DFT results

crystal & symmetry & system & method & remark & result & experimental value \\
\hline
KTaO3 & Pm-3m & - & MS0 & - & mean atomic volume 12.8 A^3/atom & volume 12.69 Å³/atom (298 K, diffraction) \\
Te2Se & - & sheet & mTASK & doubtful & valence band maximum below the vacuum level 5.67 eV & - \\
Ca$_2$PtRhSi$_2$ & No. 115 & periodic 1/1 multilayer & PBEsol & - & mean atomic volume 19.3 A^3/atom & - \\
Ti$_2$Cu$_5$Ni$_5$ & No. 51 & periodic 2/2 multilayer & PBEsol & - & formation energy -0.19 eV/atom & - \\
MgZnS$_2$ & No. 156 & periodic 1/1 multilayer & LDA & - & CBM effective mass 0.19 m_0 & - \\
Mo$_2$RhCo & No. 123 & - & PBEsol & - & theoretical VBM–CBM gap 0.00 eV & - \\
InSn & No. 129 & periodic 4/4 multilayer & PBEsol & - & DOS within ~0.4 eV of E$_F$ 0.517 states/eV per atom & - \\
Fe$_2$Pd$_4$CuAg & No. 123 & periodic 1/1 multilayer & EAM (force field) & - & C$_{44}$ 70.14 GPa; ν (Hill average) 0.370; v$_L$ (polycrystal) 4.571 km s⁻¹; aggregate shear-wave velocity V$_S$ 2.077 km s⁻¹; Debye characteristic temperature from elastic data 289.5 K & - \\
YSi$_3$ & No. 63 & - & HISS & - & mean atomic volume 18.7 A^3/atom & - \\
Cs$_6$TeSe$_5$ & No. 157 & - & r2SCAN & - & CBM effective mass 0.45 m_0 & - \\
GeO$_2$ (germanium oxide) & No. 141 & - & PBEsol & - & density 5.508 g/cm3; nearest-neighbor distance averaged over all atoms 1.878 angstrom; a 3.722 angstrom; lattice parameter c 9.106 angstrom; mean Ge–neighbor distance (6 nearest neighbors) 1.895 angstrom & GeO2 (amorphous): density 3600 kg/m³ \\
Au$_4$TiCu & No. 12 & periodic 2/2 multilayer & PBEsol & - & mean atomic volume 15.8 A^3/atom & - \\
Sr$_2$InSi & No. 38 & - & PBEsol+SOC & - & DOS within ~0.4 eV of E$_F$ 0.461 states/eV per atom & - \\
ZrCu & No. 65 & - & PBEsol & - & formation energy -0.13 eV/atom & - \\
LaScZr$_2$P$_4$ & No. 10 & periodic 1/1 multilayer & rSCAN & - & DOS within ~0.4 eV of E$_F$ 0.365 states/eV per atom & - \\
TaCuNiPd & No. 25 & periodic 2/2 multilayer & r2SCAN & - & mean Cu–neighbor distance (12 nearest neighbors) 2.686 angstrom & - \\
CdPbAsP & I212121 & 1 + 1 superlattice & r2SCAN & - & formation energy -0.02 eV/atom & - \\
CoCu$_3$ & No. 139 & - & HSE06 & - & theoretical VBM–CBM gap 0.00 eV & - \\
WRh$_2$Co & No. 40 & - & optPBE-vdW & - & DOS within ~0.4 eV of E$_F$ 0.753 states/eV per atom; near-E$_F$ spin polarization -4.67 %; maximum atom-resolved spin moment 0.731 μ_B & - \\
CdCN$_2$ (cadmium carbodiimide) & No. 166 & - & r2SCAN+D3(BJ) & doubtful & harmonic average of the effective mass of holes over crystal directions 0.722 m_0 & - \\
CdZr3 & I4/mmm & - & RPA@r2SCAN & - & formation energy -0.07 eV/atom & - \\
Ga4P2SbAs & Pm & 2 + 2 superlattice & PET-OMAD-S (machine-learned potential) & - & mean atomic volume 22.6 A^3/atom & - \\
Zr$_4$MnFe$_3$ & No. 123 & - & MACE-MPA-0 (machine-learned potential) & - & bulk modulus 127 GPa & - \\
Ba$_2$ZnHgO$_4$ & No. 11 & periodic 2/2 multilayer & PBEsol & - & CBM effective mass 0.58 m_0 & - \\
NiPtAl$_4$ & No. 123 & periodic 1/1 multilayer & RPA@r2SCAN & - & formation energy -0.65 eV/atom & - \\
Nb$_2$Mo$_2$C$_3$ & No. 160 & periodic 4/4 multilayer & PBEsol & - & DOS within ~0.4 eV of E$_F$ 0.414 states/eV per atom & - \\
V$_2$Cu$_2$AlIn & No. 99 & periodic 1/1 multilayer & PET-OMat-S (machine-learned potential) & - & bulk modulus 126 GPa & - \\
Ta$_2$CoAgCu$_4$ & No. 25 & periodic 1/1 multilayer & PBEsol & - & mean atomic volume 13.4 A^3/atom & - \\
AgAu & Pbcm & 2 + 2 superlattice & PBEsol & - & theoretical VBM–CBM gap 0.00 eV & - \\
CuGeAsTe & R3m & - & PET-OMat-S (machine-learned potential) & - & C$_{44}$ 20.51 GPa; ν (Hill average) 0.363; v$_L$ (polycrystal) 3.752 km s⁻¹; aggregate shear-wave velocity V$_S$ 1.739 km s⁻¹; Debye characteristic temperature from elastic data 198.4 K & - \\
IrGe & No. 62 & - & PET-MAD-S 1.6 (machine-learned potential) & - & mean atomic volume 15.7 A^3/atom & volume 15.37 Å³/atom (diffraction) \\
Ba$_2$AgAuIn & No. 59 & periodic 2/2 multilayer & r2SCAN & - & formation energy -0.56 eV/atom & - \\